First-principles data

Ag2GaSn (No. 11) | r2SCAN | V/N: 20.3 Å^3/atom
arsenic(V) fluoride (No. 194) | r2SCAN+rVV10 | V/N: 13.7 Å^3/atom; vs lab value: volume = 15.42 Å³/atom (diffraction)
Sr6Te5 (No. 12) | r2SCAN+rVV10 | V/N: 39.5 Å^3/atom
Ca2Ir2Ga (No. 15) | r2SCAN | V/N: 20.8 Å^3/atom